Computed values

CsTi2TaS6 [P-6c2, #188] by DFT-r2SCAN → shear elastic modulus 17 GPa, Young's modulus of elasticity 44 GPa
Ca4MgSn3 [I4/mcm, #140] by DFT-r2SCAN → V/N 29 Å3/atom
CsCl-type LiHg [Pm-3m] by DFT-r2SCAN → V/N 18 Å3/atom; vs measured: volume = 17.76 Å³/atom (diffraction)
Na2Bi [Immm, #71] by r2SCAN+rVV10 → V/N 29 Å3/atom